rhombohedral KAgCl$_{3}$ in R$\bar{3}$c, No. 167 / PBEsol / heat of formation -1.1 eV/atom
CH4N2S in Pmc21 / HSE06+D3 / calculated band gap 4.6 eV
CO2 in C2/c, at 1.5 GPa / rVV10 / V/N 13 Å3/atom [measured: CO2 (Pa-3) at ambient pressure: volume 14.82 Å³/atom (150 K, diffraction)]
cubic CuCl in F$\bar{4}$3m, No. 216, using the CuBr cell parameters / r2SCAN / mean nearest-neighbour distance 2.449 Å / average of the 4 shortest interatomic distances from the Cl site 2.449 Å
monoclinic CdZn$_{2}$HgSe$_{3}$Te in Cc, No. 9 / vdW-DF-C09 (remark: doubtful: the gap is so narrow that the bands may be inverted) / harmonic mean of the directional hole effective masses 0.094 m_0
tetragonal Ca$_{2}$InGaN$_{2}$ in P4mm, No. 99 / SevenNet-0 (machine-learned potential) / C$_{44}$ 25.24 GPa / ν$_{VRH}$ 0.300 / speed of sound (longitudinal, polycrystalline) 4.677 km s⁻¹ / isotropic aggregate V$_{S}$ 2.502 km s⁻¹ / elastic Debye temperature θ$_{D}$ 320.4 K
tetragonal HfIr in P4/mmm, No. 123 / mBEEF / V/N 17 Å3/atom
rhombohedral Co$_{2}$Pt$_{2}$Ni$_{3}$ in R$\bar{3}$m, No. 166 / PET-OMat-S (machine-learned potential) / bulk modulus B$_{0}$ 209 GPa
rhombohedral MgZnPbVO$_{6}$ in R3, No. 146 / PBEsol+SOC / density of states N(E) averaged over approximately E$_{F}$ ± 0.2 eV 0.373 states/eV per atom
cubic CdYCu$_{4}$ in F$\bar{4}$3m, No. 216 / PET-MAD-S 1.6 (machine-learned potential) (remark: without LO-TO splitting) / highest Γ-point phonon frequency 262 cm-1
trigonal CoPdAu$_{2}$In in P3m1, No. 156 / vdW-DF-C09 / density of states N(E) averaged over approximately E$_{F}$ ± 0.4 eV 1.012 states/eV per atom / largest local spin magnetic moment μ$_{spin}$ 1.851 Bohr magnetons
Rh3Ni in P63/mmc / PET-OMat-S (machine-learned potential) / C$_{44}$ 61.77 GPa / ν$_{VRH}$ 0.330 / speed of sound (longitudinal, polycrystalline) 5.460 km s⁻¹ / isotropic aggregate V$_{S}$ 2.750 km s⁻¹ / elastic Debye temperature θ$_{D}$ 386.5 K
orthorhombic Al$_{2}$TiN$_{3}$ in Cmmm, No. 65, using the Sc$_{2}$TiN$_{3}$ cell parameters / r2SCAN / bulk modulus B$_{0}$ 110 GPa
monoclinic Zr$_{2}$Ti$_{2}$Si$_{3}$GeTe$_{4}$ in C2, No. 5 / PBEsol / density of states N(E) averaged over approximately E$_{F}$ ± 0.4 eV 0.267 states/eV per atom / total-energy difference E − E(ordered Fmm2) -2.338 meV/atom
monoclinic Pt$_{2}$Pd$_{2}$GeSi$_{3}$ in Pm, No. 6 / PBEsol / heat of formation -0.6 eV/atom
tetragonal Si$_{3}$Ge$_{7}$ in I$\bar{4}$m2, No. 119, +2.4% [100] uniaxial strain, lateral dimensions fixed / HSE06 / calculated band gap 0.8 eV
hexagonal SrAu$_{2}$ in P6/mmm, No. 191, using the BaAu$_{2}$ cell parameters / r2SCAN / mean nearest-neighbour distance 3.026 Å / average of the 12 shortest interatomic distances from the Sr site 3.496 Å
rhombohedral BaBiO$_{3}$, -3% [0001] uniaxial strain, lateral dimensions fixed / AM05 / calculated band gap 0.4 eV
monoclinic Ca$_{2}$SnN$_{2}$ in C2/m, No. 12 / PBEsol / elastic Debye temperature θ$_{D}$ 439.2 K
wolframite-type GaTaO$_{4}$ in P2/c, No. 13, under biaxial strain of +1% in the (010) plane / HSE06+BSE (remark: doubtful: the k-points may have missed a band edge, or a crossing of bands) / exciton binding energy (lowest direct state) 0.579 eV
trigonal ZrPt$_{3}$Se$_{6}$Te$_{2}$ in P3m1, No. 156 / MS-PBEl / density of states N(E) averaged over approximately E$_{F}$ ± 0.4 eV 0.282 states/eV per atom
tetragonal HfTiSi in P4/nmm, No. 129 / HSE06 (remark: without LO-TO splitting) / highest Γ-point phonon frequency 373 cm-1
BePb3Te3S in R3m / HSE06 / effective mass of electrons 0.97 m_0
monoclinic AgH$_{4}$C$_{2}$N$_{3}$Se$_{2}$ in P2$_{1}$/c, No. 14 / evGW0@r²SCAN / calculated band gap 3.8 eV
rhombohedral TlGaF$_{6}$ in R$\bar{3}$, No. 148 / r2SCAN / bulk modulus B$_{0}$ 34 GPa
CuIn2BiSe2 in I-4m2 / LDA / bulk modulus B$_{0}$ 55 GPa
LuClAt2 in R3m / r²SCAN+D3(BJ) / heat of formation -1.7 eV/atom
α-tetrathiafulvalene (C6H4S4) in P21/c, at 6 GPa / HLE17 / calculated min. direct gap 1.344 eV
tetragonal ScPdLiAl in I$\bar{4}$m2, No. 119 / MACE-MPA-0 (machine-learned potential) / heat of formation -0.7 eV/atom
W2N3 in P63/mmc, at 6 GPa / r²SCAN+D3(BJ) / volume change -4.705 %
tetragonal SrY$_{2}$F$_{8}$ in P4/mmm, No. 123 / r2SCAN / effective mass of electrons 0.79 m_0
PtCoGa in C2/m / r2SCAN / density of states N(E) averaged over approximately E$_{F}$ ± 0.2 eV 0.563 states/eV per atom / near-E$_{F}$ spin polarization -53.23 % / largest local spin magnetic moment μ$_{spin}$ 1.693 Bohr magnetons